crystal & space group & case & functional & remark & result & experiment \\
\hline
SnS2 & P4_2/nmc & - & r2SCAN+D3(BJ) & - & volume per atom 25.9 Å³ per atom & - \\
Mg2GaAl3O8 & Cm & -1.2% uniaxial strain along [010] & PBEsol & - & theoretical direct band gap 3.398 eV & - \\
In2AlSbAs2 & P3m1 & +0.8% equibiaxial strain in (0001) & PET-OMat-S+D3(BJ) (machine-learned potential) & without LO-TO splitting & highest-frequency Γ mode without LO–TO splitting 342 cm^-1 & - \\
EuGa4 & I4/mmm & +4.5% biaxial strain in (001), no Poisson relaxation & PBE & doubtful & near-Fermi-level density of states (DOS, window half-width ≈ 0.2 eV) 0.510 states/eV per atom; spin polarization near EF 38.48 % & - \\
MgHf2O5 & Cmcm & -0.5% equibiaxial strain in (010) & PBEsol & - & volume per atom 13.0 Å³ per atom & - \\
HgCr2S4 & Fd-3m & - & r2SCAN & - & volumetric mass density 5.266 g/cm3; average nearest-neighbor distance ⟨dNN⟩ 2.434 angstrom; unit-cell parameter a 10.30 angstrom; mean bond length between the Hg site and its 4 nearest neighbours 2.515 angstrom & density 5.32 g/cm³ (spinel), a = 10.206 Å (spinel) \\
TaW2Mo2C5 & P3m1 & ordering with P3m1 symmetry, 7% of pairs unlike & PBE & - & near-Fermi-level density of states (DOS, window half-width ≈ 0.4 eV) 0.302 states/eV per atom & - \\
MgSnN2 & P-4m2 & - & PET-OMat-S (machine-learned potential) & - & G_Hill 63.67 GPa; VRH-averaged elastic modulus E 162.5 GPa; elastic constant C11 243.3 GPa; elastic constant C12 34.15 GPa; elastic constant C13 91.54 GPa; elastic constant C33 169.8 GPa & - \\
ScSb3Se2Te4 & - & sheet, +2.4% uniaxial strain in its plane, at right angles to a shortest lattice vector & HSE06 & - & theoretical direct band gap 1.552 eV & - \\
Nb4S3Se3Te2 & P3m1 & - & MACE-MPA-0 (machine-learned potential) & doubtful: it includes the strain energy of another functional's geometry & enthalpy of formation -0.80 eV atom⁻¹ & - \\
BaSr2Sn3O9 & P4/mmm & - & r2SCAN & - & volume per atom 13.7 Å³ per atom & - \\
half-Heusler IrMnSb & F-43m & uniaxial strain ∥ [001]: +2.4%, transverse dimensions constant & revPBE & - & near-Fermi-level density of states (DOS, window half-width ≈ 0.2 eV) 0.522 states/eV per atom; avg. Fermi velocity vF 4.251 10⁵ m/s; spin polarization near EF 34.42 %; max. atomic spin moment ms 3.365 μB & - \\
MnCoSb2As2 & Pm & - & r2SCAN & - & total magnetic moment per atom 0.41 μB/atom & - \\
LiSb3O8 & P2_1/c & at 3 gigapascals & HSE06@PBE & - & theoretical direct band gap 3.011 eV & - \\
orthorhombic perovskite NaCoF3 & - & - & PBE+U & - & volume per atom 12.2 Å³ per atom & volume 11.83 Å³/atom (293 K, diffraction) \\
VHfCN & P4/mmm & +2% biaxial strain in the (001) plane, other dimensions held & PBE & doubtful & total magnetic moment per atom 0.13 μB/atom & - \\
VTaSe4 & P-6m2 & antiferromagnetic order between adjacent (0001) planes & PBE & - & total magnetic moment per atom 0.00 μB/atom & - \\
Cd2HgZnSe4 & Cm & - & PBE0@PBE & - & theoretical direct band gap 1.509 eV & - \\
In3GaAl2Sb6 & P3m1 & -1.5% biaxial strain in (11-20), no Poisson relaxation & PET-OMat-S (machine-learned potential) & - & strain energy per atom 4.779 meV per atom; mean biaxial stress (tension positive) -1.577 GPa & - \\
LaFeNi4 & P-6m2 & - & PBEsol & - & total magnetic moment per atom 0.63 μB/atom & - \\
Co2RuNi & Cmmm & - & MACE-MPA-0 (machine-learned potential) & - & G_Hill 120.4 GPa; VRH-averaged elastic modulus E 306.0 GPa; Hill-averaged Poisson ratio 0.270; vL (polycrystal) 6.275 km s⁻¹; polycrystalline shear wave velocity 3.521 km s⁻¹; Debye temperature (elastic) 511.5 K & - \\
Ta4WTiC6 & C2/m & - & vdW-DF-cx & - & volume per atom 10.8 Å³ per atom & - \\
PdCo3GeSi3 & Pm & - & SevenNet-l3i5 (machine-learned potential) & - & B0 159 GPa & - \\
La-123 (LaBa2Cu3O7) & - & - & MACE-MPA-0 (machine-learned potential) & - & volume per atom 14.3 Å³ per atom & - \\